DFT (LDA) gives NbPdSi (Pnma) (+1% biaxial strain in the (001) plane) a calculated electronic band gap of 0.00 eV. DD-PBE0 gives Cu3NbS3Se (R3m, #160) a calculated direct gap E_g,dir of 3.204 eV. SOGGA predicts that Ni3B (I-42m, #121) has a DOS within ~0.4 eV of E_F of 0.836 states/eV per atom. DFT (r2SCAN) gives SrZn2O3 (Immm, #71) an E_f of -2.06 eV atom⁻¹. DFT (r2SCAN) predicts that UPt2P2 (P4/nmm) has a net magnetization of 0.54 μB per atom. PBEsol+SOC gives MnSe (P6_3/mmc, #194) (up-up-down-down spin configuration) a DOS within ~0.4 eV of E_F of 0.725 states/eV per atom, a maximum site-projected spin moment of 3.666 μB, a magnitude of the largest atomic orbital magnetic moment of 0.024 μB and an energy relative to the ferromagnetically initialized state of -38.86 meV per Mn atom. SOGGA predicts that Ba4AsBr5 (Immm, #71) has an E_f of -2.04 eV atom⁻¹. DFT (r2SCAN) predicts that Ta3NbRu3Co (Amm2, #38) has a volume of 15.4 Å³ per atom. DD-r2SCANH predicts that CClN (Pmmn, #59) (pressurized to 3 GPa) has a calculated electronic band gap of 8.65 eV. MS2 predicts that MgLa2CoO6 (R-3) has a net magnetization of 0.10 μB per atom. DFT-PBEsol predicts that CSi5 (C222, #21) (+4.5% equibiaxial strain in (010), other strain components zero) has an energy difference ΔE with respect to the unstrained lattice of 51.61 meV atom⁻¹ and an average in-plane stress (σ_xx + σ_yy)/2 (tensile > 0) of 10.31 GPa. hybrid DFT (HSE06) predicts that Sr3Ni2O5 (Immm, #71) has a net magnetization of 0.00 μB per atom. PET-MAD-S 1.6 (machine-learned potential) gives Ti3Mo (Cmcm) (remark: doubtful: it relaxed to a cell whose proportions differ from the given one's by over 8%) a volume of 16.6 Å³ per atom. PET-OMat-S (machine-learned potential) gives CoRu2Au (P4/mmm, #123) a C44 of 113.3 GPa, an isotropic Poisson ratio (VRH) of 0.332, a longitudinal wave velocity of the polycrystalline aggregate of 4.840 km/s, a transverse sound velocity v_t of the polycrystalline aggregate of 2.427 km/s and a θ_D^el of 336.2 K. rSCAN gives BaFePtO6 (P-31c, #163) (NSP calculation) a DOS within ~0.4 eV of E_F of 0.685 states/eV per atom. DFT-PBEsol predicts that Co3PtAl2 (Cm, #8) has a volume of 12.1 Å³ per atom. PET-OMAD-S (machine-learned potential) predicts that Y4SnAsS2 (P2/m, #10) (cell parameters taken from Y4SnSbS2) has a Hill-averaged shear modulus G_H of 36.46 GPa, an isotropic Young's modulus in the Voigt–Reuss–Hill (VRH) scheme of 92.04 GPa, an isotropic Poisson ratio (VRH) of 0.262, a longitudinal wave velocity of the polycrystalline aggregate of 4.652 km/s, a transverse sound velocity v_t of the polycrystalline aggregate of 2.642 km/s and a θ_D^el of 301.6 K. DFT-PBEsol gives DyCu2Si2 (I4/mmm) (+2% uniaxial strain along [001]) (remark: doubtful: the run may have ended in a false, metastable or unconverged electronic or spin state) a net magnetization of 0.95 μB per atom. hybrid DFT (HSE06) predicts that TaPt2S3Se3 (Cm, #8) (remark: doubtful: it includes the strain energy of another functional's geometry) has an E_f of -0.56 eV atom⁻¹. vdW-DF3-opt2 predicts that Mo3Se4Te2 (P3m1, #156) (pressurized to 4 GPa) has a calculated direct gap E_g,dir of 0.958 eV. r2SCAN+D4 predicts that β-acetonitrile (C2H3N) (Cmc2_1, #36) (pressurized to 2 GPa) has a conduction-band effective mass of 1.03 m_e. DFT (r2SCAN) predicts that LuTaO4 (Cmc2_1, #36) (uniaxially strained by +2% along [001]) has a conduction-band effective mass of 1.59 m_e. DFT (r2SCAN) predicts that InGa6P4Sb3 (Cm, #8) (uniaxially strained by +1% along [010]) has a lattice constant a of 13.65 Å, a b of 4.132 Å, a lattice parameter c of 12.20 Å, a D_calc of 4.956 g/cm^3, a mean nearest-neighbour (NN) spacing of 2.437 Å and a minimum first-shell distance around P of 2.352 Å. DFT (r2SCAN) gives Ti8CoIr (P2_1/m, #11) (+1.5% [001]/[100] shear strain) a mean nearest-neighbour (NN) spacing of 2.618 Å, a minimum first-shell distance around Co of 2.569 Å and a longest Co–X distance (X = first-shell neighbor) of 2.586 Å. vdW-DF3-opt1 predicts that TaW2 (P6_3/mmc, #194) has a volume of 17.2 Å³ per atom. hybrid DFT (HSE06) predicts that ScPd6Si2 (P-62m, #189) has an E_f of -0.80 eV atom⁻¹. r2SCAN+D3(BJ) predicts that SnPt2Se6 (C2/m, #12) (uniaxially strained by -1% along [010]) has a longest Pt–X distance (X = first-shell neighbor) of 2.514 Å and a mean lateral strain ε_lat of 0.289 %. HSE03 predicts that CdMn2O4 (Imma, #74) (remark: without LO-TO splitting) has a highest phonon wavenumber at q = 0 (without LO–TO splitting) of 648 1/cm. PET-MAD-S 1.6 (machine-learned potential) predicts that B2PAs (I-42d, #122) has a Hill-averaged shear modulus G_H of 137.6 GPa, an isotropic Young's modulus in the Voigt–Reuss–Hill (VRH) scheme of 315.5 GPa, a C11 of 290.1 GPa, a C12 of 77.23 GPa, a C13 of 78.60 GPa and a C33 of 289.9 GPa. In the lab, NiRh2S4 (Fd-3m) shows a = 9.71 Å (cubic spinel, ceramic, X-ray diffraction). DFT-PBEsol gives spinel NiRh2S4 a lattice constant a of 9.580 Å, a D_calc of 5.934 g/cm^3 and a mean nearest-neighbour (NN) spacing of 2.211 Å. DFT-PBEsol gives NbCo4Pt (F-43m, #216) a lattice constant a of 6.613 Å, a D_calc of 12.03 g/cm^3 and a mean nearest-neighbour (NN) spacing of 2.464 Å. optB88-vdW predicts that AlVSe4 (P2/m, #10) has a DOS within ~0.2 eV of E_F of 0.480 states/eV per atom, a spin polarisation near the Fermi level of 42.11 % and a maximum site-projected spin moment of 0.567 μB.